First-principles data

Within r2SCAN, half-Heusler ScPtSb is found to have a length of lattice vector a of 6.357 angstrom, a ρ of 9.357 g/cm³ and an average nearest-neighbor distance of 2.752 angstrom. In experiments on it, a = 6.312 Å (powder). Pb₇Si (space group No. 160) was studied in PET-OMat-S (machine-learned potential), where its V/N equals 40.1 Å³/atom. WCu2 (space group I4/mmm) was studied in TPSS, where its DOS within ~0.2 eV of E_F equals 0.562 states/eV per atom and its Fermi-surface average of v_F equals 5.371 10⁵ m/s. Ca₆SSe₃Te₂ (space group No. 12) was studied in PBEsol, where its bulk modulus B equals 48 GPa. MgZn3Te4 (space group P3m1) was studied in r2SCAN, where its formation energy per atom equals -0.67 eV per atom. Within PET-OMAD-S (machine-learned potential), ordered Ga₀.₂₅In₀.₅Al₀.₂₅N (space group No. 82) (remark: without LO-TO splitting) is found to have an ω_max(Γ) of 662 cm-1. Within HSE06, ordered BeSn₀.₅Ge₀.₅P₂ (space group No. 82) (biaxial ε_∥ = -0.5%, (001) plane) is found to have a calculated direct band gap of 1.836 eV, an energy difference ΔE with respect to the unstrained lattice of 0.481 meV atom⁻¹ and an average in-plane normal stress (+ tensile, − compressive) of -0.837 GPa. Within r2SCAN, Ba₂N₂F (space group No. 15) is found to have a V/N of 19.8 Å³/atom. Within DD-RSH-CAM, VCoSi (space group No. 216) ((001) in-plane biaxial strain of +2.4%, no out-of-plane cell relaxation) is found to have a calculated direct band gap of 1.356 eV. Within PBEsol+DMFT, VPd₂Zn (space group No. 69) is found to have a largest long-lived d-shell local moment in the paramagnetic state of 2.386 Bohr magnetons and a largest instantaneous d-shell magnetic moment of 2.866 Bohr magnetons. Within r2SCAN, Cd₂SnS₂Te (space group No. 156) (in the unit cell of Pb₂SnS₂Te) is found to have an average nearest-neighbor distance of 2.682 angstrom and an average nearest-neighbor distance at the 6-coordinate Cd site of 3.094 angstrom. MgV₂O₂F₈ (space group No. 12) was studied in r2SCAN+D3(BJ), where its formation energy per atom equals -3.10 eV per atom.